Computed values

[r2SCAN+rVV10] As2Ca3Pt (Pnma): energy of formation = -1.24 eV per atom
[G₀W₀@r2SCAN] tilasite (AsCaFMgO4): calculated band gap by G0W0 = 7.78 eV
[an estimate of Ce³⁺'s light (PBEsol ΔSCF and a learned potential's force constants, scaled to measurement)] AgClO2Sr2 (R-3m): estimated energy of Ce³⁺'s 5d-4f emission = 2.30 eV
[r2SCAN] GeIrTi (Ima2), (110)-oriented surface: work function = 4.33 eV